Bulk modulus, by material and method

### ZrSiTe (P4/nmm)
| source | value | notes |
|---|---|---|
| GGA-PBEsol | 74.05 GPa | calculated |
| MACE-MPA-0 (machine-learned potential) | 39.4 GPa | calculated |
| DFT-LDA | 81 GPa | calculated |
| MACE-MPA-0+D3(BJ) (machine-learned potential) | 106.5 GPa | calculated |
| GGA-PBE | 37.25 GPa | calculated |
| experiment | 40.9 GPa | single crystal, high-pressure single-crystal X-ray diffraction |

### bromargyrite (AgBr)
| source | value | notes |
|---|---|---|
| GGA-PBEsol | 52.5 GPa | calculated |
| GGA-PBE | 38.9 GPa | calculated |
| r2SCAN meta-GGA | 45.4 GPa | calculated |
| PBE0 | 39.4 GPa | calculated |
| DFT-LDA | 63.3 GPa | calculated |
| experiment | 40.6 GPa | - |
| experiment | 40.8 GPa | single crystal, 298 K, from single-crystal elastic constants |
| experiment | 40.5 GPa | - |
| experiment | 40.7 GPa | 298 K, adiabatic |

### B2 FeAl
| source | value | notes |
|---|---|---|
| DFT-LDA | 203.4 GPa | calculated |
| r2SCAN meta-GGA | 109 GPa | calculated |
| GGA-PBEsol | 190.9 GPa | calculated |
| EAM (force field) | 79.66 GPa | calculated |
| GGA-PBE | 176.6 GPa | calculated |
| experiment | 138 GPa | 298 K, isothermal |
| experiment | 150 GPa | B2 |

### LaRu4Sb12 (Im-3)
| source | value | notes |
|---|---|---|
| optB86b-vdW | 99.7 GPa | calculated |
| GGA-PBEsol | 107 GPa | calculated |
| optB88-vdW | 93.2 GPa | calculated |
| DFT-LDA | 113 GPa | calculated |
| HSE06 hybrid DFT | 111 GPa | calculated |
| experiment | 98 GPa | - |